* In2TeO in R-3m: SevenNet-0 (machine-learned potential) (remark: without LO-TO splitting) highest optical phonon frequency at Γ 143 cm^-1
* CdMnSSe in Cm, +2.4% shear strain between [010] and [001]: PET-OMat-S (machine-learned potential) (remark: doubtful) energy relative to the unstrained structure 0.594 meV per atom, shear stress component 0.290 GPa
* Pr2MgSnO6 in P4/mmm, at 2.5 GPa: PET-OMat-S (machine-learned potential) atomic volume 12.7 A^3/atom
* Cs4TlVP4 (cesium thallium vanadium phosphide) in I222: DFT-PBE atomic volume 36.5 A^3/atom
* CsPbFBr2 in P4/mmm: rev-vdW-DF2 calculated bandgap 1.97 eV
* CuS (copper sulfide) in P42/mmc, +3% uniaxial strain along [110]: DFT-r2SCAN mean ε_trans -1.528 %
* SnGeO4 in Pmn21, +2% biaxial strain in the (010) plane: LAK average electron effective mass 0.20 m_e
* Zr3O (zirconium oxide) in P6322, +0.5% biaxial strain in the (10-10) plane: DFT-PBEsol unit-cell parameter c 5.185 Å, ρ 6.866 g/cm^3, average nearest-neighbour interatomic distance 2.251 Å, minimum first-shell coordination distance d_min of Zr 2.250 Å, first-shell Zr bond distance (max.) 2.263 Å, out-of-plane strain ε⊥ for the (10-10) orientation -0.507 %; vs measured: Zr3O (P6322): a = 5.617, c = 5.185 Å (powder, doped, neutron diffraction)
* CuO (copper oxide) in Cmcm, at 1 GPa: DFT-PBE atomic volume 11.2 A^3/atom; vs measured: CuO (C2/c) at ambient pressure: volume = 10.13 Å³/atom (diffraction)
* Ga6PAs5 in P3m1: SevenNet-l3i5 (machine-learned potential) C44 27.48 GPa, isotropic Poisson ratio (VRH) 0.286, Vickers hardness HV from an empirical formula 4.677 GPa, longitudinal sound speed in the polycrystalline material 4.591 km/s, isotropic aggregate VS 2.512 km/s, Debye temperature ΘD from the average sound velocity 292.3 K
* AuCu3-type ScIn3 in Pm-3m: DFT-PBEsol frequency of the lowest Γ-point optical mode (negative values denote imaginary frequencies) 90.28 cm^-1
* Mg5ZnTe6 (magnesium zinc telluride) in P31m, on the lattice of ZnCd5Te6: DFT-r2SCAN calculated bandgap 2.64 eV
* Hg3SSeTe in P3m1: DFT-PBE atomic volume 31.5 A^3/atom
* Ga3Al2NAs4 in R3m: MACE-MPA-0 (machine-learned potential) ΔEf -0.26 eV per atom
* TiMoVN3 (titanium molybdenum vanadium nitride) in Imm2: DFT-PBEsol ΔEf -1.16 eV per atom
* SbB4As5 in R3m: GFN1-xTB (tight binding) (remark: without LO-TO splitting) highest optical phonon frequency at Γ 725 cm^-1
* antifluorite Na2Se in Fm-3m: HSE06@PBE calculated smallest valence-to-conduction band gap at the same k-point 2.955 eV
* WVS4 in P-6m2: PBE+D3(BJ) atomic volume 16.9 A^3/atom
* WP in P63/mmc: DFT-PBE density of states within about 0.2 eV of the Fermi energy 0.386 states/eV per atom, Fermi velocity averaged over the Fermi surface 6.741 10⁵ m/s, relative energy E_rel vs. the WC-type polymorph 67.27 meV per atom
* PbBi2Nb2O9 (lead bismuth niobium oxide) in I4/mmm: PBE+D3(BJ) ΔEf -2.04 eV per atom
* SnGe7 (tin germanide) in Pmm2: DFT-PBE ΔEf 0.02 eV per atom
* H2YGaO4 in Pm, -3% biaxial strain in the (001) plane, other dimensions held: DFT-PBE energy relative to the unstrained structure 17.35 meV per atom, mean biaxial stress (tension positive) -9.458 GPa
* cubic AlP: BLYP+D3(BJ) atomic volume 20.5 A^3/atom
* YIn2AlN4 (yttrium indium aluminum nitride) in I-4m2: PET-MAD-S 1.6 (machine-learned potential) frequency of the lowest Γ-point optical mode (negative values denote imaginary frequencies) -254.1 cm^-1